Computed values

[r²SCAN+rVV10] breyite (calcium metasilicate): volume = 12.3 Å³/atom; vs measured: volume = 13.36 Å³/atom (diffraction)
[DFT-r2SCAN] RaZrO3 (radium zirconium oxide) (Pm-3m): volume = 15.3 Å³/atom
[DFT-r2SCAN] ordered Ti2Ga2.5Al0.5 (P4/m): volume = 15.4 Å³/atom
[optB86b-vdW] InSb4Te7 (P-3m1): volume = 32.1 Å³/atom
[r²SCAN+U] CaMn2F6 (calcium manganese fluoride) (P4_2/mnm): volume = 14.0 Å³/atom
[DFT-r2SCAN] Li2Cr2O7 (C2/c): volume = 12.9 Å³/atom
[DFT-r2SCAN] bismuth tungstate (Bi2WO6) (Aea2): volume = 13.9 Å³/atom; vs measured: Bi2WO6 (Pca21): volume = 13.55 Å³/atom (diffraction)
[DFT-r2SCAN] GdIr3B2 (gadolinium iridium boride) (P6/mmm): volume = 13.4 Å³/atom
[DFT-r2SCAN] klockmannite copper(II) selenide (P6_3/mmc): volume = 19.9 Å³/atom; vs measured: volume = 19.31 Å³/atom (diffraction)
[DFT-r2SCAN] Zr4Fe4Si7 (zirconium iron silicide) (I4/mmm): volume = 14.3 Å³/atom; vs measured: volume = 14.46 Å³/atom (diffraction)
[DFT-PBEsol] Co2GeAs (P21/c): volume = 12.7 Å³/atom
[DFT-r2SCAN] AgCuTiTe3 (silver copper titanium telluride) (C2/m): volume = 25.2 Å³/atom
[DFT-r2SCAN] Pd5InAl2 (I4/mmm): volume = 15.1 Å³/atom
[DFT-r2SCAN] Mg3NF3 (Pm-3m): volume = 10.6 Å³/atom; vs measured: volume = 10.71 Å³/atom (diffraction)
[r²SCAN+rVV10] Al2SnCl8 (C2/c): volume = 27.7 Å³/atom
[DFT-r2SCAN] Zr8C4N (R-3m): volume = 15.8 Å³/atom